First-principles data

1. monoclinic Al1 Ga1 S1 Se2 (space group Cc): r2SCAN meta-GGA crystal density 3.462 g/cm^3, ⟨d$_{NN}$⟩ 2.297 Å, cell length a 9.899 Å, b-axis lattice constant 9.880 Å, c 7.486 Å, cell angle beta (conventional cell) 131.3 degrees
2. CoCu (space group Amm2): OFR2 DOS near E$_F$ (about ±0.2 eV) 0.863 states/eV per atom, spin polarization near the Fermi level -63.32 %, maximum site-projected spin moment 1.654 Bohr magnetons
3. tetragonal Ba2 Hf1 S2 Se2 (space group I4/mmm), +1.2% biaxial strain in the (001) plane: PET-OMat-S (machine-learned potential) lowest q = 0 optical phonon frequency ν$_{opt}$ (minus sign if imaginary) 46.36 cm⁻¹
4. Mg2S3O (space group P21): r2SCAN meta-GGA hole effective mass m$_h$* harmonically averaged over directions 1.073 m_e, highest phonon frequency at q = 0 for the cell used in the calculation 630.6 cm⁻¹, MgO$_2$–MgS$_2$ mixing energy (Pa-3 endmembers as reference) 49.93 meV/atom
5. orthorhombic Ir1 Ni1 V1 W1 (space group Pmmm): vdW-DF-cx DOS near E$_F$ (about ±0.2 eV) 0.593 states/eV per atom, ⟨v$_F$⟩ 4.664 10⁵ m/s
6. Cs2AgTlCl2F4 (space group I4/mmm): r²SCAN+SOC (remark: doubtful: the cell and its end members may not have kept one structure) Cs$_2$AgTlF$_6$–Cs$_2$AgTlCl$_6$ mixing energy (Fm-3m endmembers as reference) 53.35 meV/atom
7. orthorhombic Al3 Ge1 La2 (space group Pmm2): SevenNet-0 (machine-learned potential) V/N 24.4 Å3/atom
8. cubic Ag4 Pd1 Yb1 (space group F-43m), on the lattice of YbPdCu4: HSE06 hybrid DFT (remark: doubtful) DOS near E$_F$ (about ±0.2 eV) 0.187 states/eV per atom
9. Zr6MoW3 (space group Amm2): DFT (PBEsol) DOS near E$_F$ (about ±0.2 eV) 1.520 states/eV per atom, modulus of rigidity (Hill average) 28.26 GPa, Hill-averaged Young's modulus 79.17 GPa, Poisson's ratio from the Hill-averaged bulk and shear moduli 0.401, longitudinal wave velocity of the polycrystalline aggregate 4.045 km s⁻¹, polycrystalline transverse sound velocity 1.647 km s⁻¹
10. tetragonal Cu1 Lu1 S2 (space group P-42$_1$m): optB88-vdW (remark: doubtful: the cell isn't fully relaxed) V/N 19.5 Å3/atom [expt.: Cu1 Lu1 S2 (Pnma): volume 20.06 Å³/atom (diffraction)]
11. tetragonal Pd2 Ta5 (space group I4/mmm): HISS V/N 17.0 Å3/atom
12. monoclinic ordered K$_{0.5}$Na$_{0.5}$SbO$_2$ (space group C2): r2SCAN meta-GGA static ε$_r$ 9.0
13. cubic Laves phase SrPt$_2$: r2SCAN meta-GGA DOS near E$_F$ (about ±0.2 eV) 0.633 states/eV per atom
14. tetragonal Hf1 La1 Rh2 (space group P4/mmm): r2SCAN meta-GGA computed band-gap energy 0.00 eV
15. SiGe (space group R-3m), +3% biaxial strain in the (11-20) plane, other dimensions held: PET-OMat-S (machine-learned potential) lowest q = 0 optical phonon frequency ν$_{opt}$ (minus sign if imaginary) 56.55 cm⁻¹
16. tetragonal Au1 Ta1 (space group P4/nmm): optB88-vdW V/N 17.9 Å3/atom
17. trigonal ordered Hf$_{1.5}$Zr$_{0.5}$GaC (space group P3m1): MS-B86bl (remark: doubtful: it includes the strain energy of another functional's geometry) ΔE$_f$ -0.81 eV/atom
18. tetragonal Nb2 Se1 (space group P4/nmm): optB88-vdW V/N 19.8 Å3/atom [expt.: Nb2 Se1 (C2/m): volume 18.51 Å³/atom (diffraction)]
19. Pd9InSn2 (space group P-3m1): DFT (PBEsol) longitudinal wave velocity of the polycrystalline aggregate 4.662 km s⁻¹, polycrystalline transverse sound velocity 2.188 km s⁻¹, elastic Debye temperature θ$_D$ 293.0 K
20. rhombohedral alite (Ca$_3$SiO$_5$), +1% uniaxial strain along [0001]: M06-2X computed band-gap energy 7.09 eV
21. tetragonal Ga1 Mn1 V1 (space group I4mm): DFT-LDA elastic Debye temperature θ$_D$ 511.2 K
22. trigonal Pt1 S3 Se3 Ti2 (space group P3m1): rVV10 bulk modulus K 41 GPa
23. rhombohedral B2 Ba1 Lu1 O6 (space group R-3): OFR2 V/N 13.7 Å3/atom
24. tetragonal Bi1 Nb1 Ti2 (space group P4/mmm): r2SCAN meta-GGA ΔE$_f$ -0.18 eV/atom